TiAg [P4/mmm] by HSE12s -> density of states within about 0.4 eV of the Fermi energy 0.985 states/eV per atom
CaIrGaSn [Cmc21], at 2 GPa by r²SCAN+SOC -> density of states within about 0.2 eV of the Fermi energy 0.440 states/eV per atom
Ag8In3Sb [R3m] by hybrid DFT (HSE06) -> computed E$_{g}$ 0.00 eV
Zn$_{4}$Mg$_{2}$Se$_{5}$Te [Cm, #8], +2% biaxial strain in the (100) plane by DFT (PBEsol) -> directionally averaged hole effective mass (harmonic mean) 0.313 m0, strain-induced change in total energy 5.915 meV/atom, mean in-plane normal stress in the tension-positive convention 1.951 GPa
HgCd$_{2}$S$_{2}$Te [Cm, #8], at 1 GPa by PET-OMat-S (machine-learned potential) -> volume 28.9 Å³/atom
Al$_{2}$PbS$_{4}$ [I422, #97] by DFT (PBEsol) -> computed minimum direct band gap 2.247 eV
BNH2 [P43212], at 2 GPa by rVV10 -> volume 8.1 Å³/atom; vs measured: BNH2 (P43212) at ambient pressure: volume 10.14 Å³/atom (diffraction)
Mg2CoO3 [Immm] by rigid-ion Morse (force field) (remark: not the ground state) -> bulk modulus B$_{0}$ 165 GPa